Simulation summary

| crystal | space group | system | theory | remark | result | measured |
|---|---|---|---|---|---|---|
| WTaAl6 | C2/m | - | DFT (LDA) | - | average DOS within approximately ±0.2 eV of the Fermi level 0.394 states/eV per atom | - |
| potassium chromium trifluoride | Pm-3m, No. 221 | pressure: 4 GPa | DFT-PBEsol | - | average DOS within approximately ±0.2 eV of the Fermi level 0.172 states/eV per atom; spin polarisation near the Fermi level 100 %; max. atomic spin moment ms 3.502 Bohr magnetons | KCrF3 (C2/m): ordered moment = 3.34 μB (for Cr, at 10 K, by neutron diffraction, on a polycrystal) |
| 1T-nickel ditelluride | P-3m1, No. 164 | - | DFT-PBEsol | - | average DOS within approximately ±0.2 eV of the Fermi level 0.560 states/eV per atom; Fermi velocity averaged over the Fermi surface 5.760 10⁵ m/s | - |
| MoTiC2 | R-3m, No. 166 | uniaxial [0001] strain of +2.4% | DFT-r2SCAN | - | average DOS within approximately ±0.2 eV of the Fermi level 0.314 states/eV per atom; Fermi velocity averaged over the Fermi surface 5.300 10⁵ m/s; strain energy 8.793 meV/atom; axial stress under uniaxial loading (tensile positive) 11.67 GPa | - |
| MoTaSe4 | P-6m2, No. 187 | uniaxial [1-100] strain of +2.4% | optB88-vdW | - | average DOS within approximately ±0.2 eV of the Fermi level 0.439 states/eV per atom | - |
| PtSi | Pmmn | at 8 GPa | DFT-PBE | - | average DOS within approximately ±0.2 eV of the Fermi level 0.126 states/eV per atom | - |
| V3Se4 | C2/m | -1% biaxial strain in the (001) plane | DFT-PBEsol | - | average DOS within approximately ±0.2 eV of the Fermi level 0.584 states/eV per atom; spin polarisation near the Fermi level 8.15 %; max. atomic spin moment ms 1.526 Bohr magnetons; strain energy 2.372 meV/atom; mean biaxial stress (tension positive) -1.858 GPa | - |
| TiCuPt | F-43m, No. 216 | - | DFT-PBE | - | average DOS within approximately ±0.2 eV of the Fermi level 1.254 states/eV per atom; Fermi velocity averaged over the Fermi surface 2.875 10⁵ m/s; spin polarisation near the Fermi level 17.23 %; max. atomic spin moment ms 0.508 Bohr magnetons | - |
| tantalum carbide | P-6m2, No. 187 | fixed TaN cell | DFT-PBEsol | - | average DOS within approximately ±0.2 eV of the Fermi level 0.714 states/eV per atom; Fermi velocity averaged over the Fermi surface 4.190 10⁵ m/s; Hill-averaged shear modulus GH 170.3 GPa; polycrystalline Young's modulus (Hill) 446.5 GPa; c11 651.2 GPa; c12 280.3 GPa | unstrained TaC (B1, Fm-3m): shear modulus = 220 GPa (300 K); unstrained TaC (Fm-3m): Young's modulus = 560 GPa |
| AlCuPt | F-43m, No. 216 | - | DFT-PBEsol | - | average DOS within approximately ±0.2 eV of the Fermi level 0.397 states/eV per atom; Fermi velocity averaged over the Fermi surface 9.186 10⁵ m/s | - |
| AuYO2 | P4mm | - | DFT (LDA) | doubtful | average DOS within approximately ±0.2 eV of the Fermi level 0.365 states/eV per atom | - |
| Ti2CSn MAX phase | P6_3/mmc, No. 194 | shear strain of +0.75% between the [11-20] and [1-100] directions | DFT-r2SCAN | doubtful: the k-mesh, or the interpolation on it, may be too coarse | average DOS within approximately ±0.2 eV of the Fermi level 0.442 states/eV per atom | - |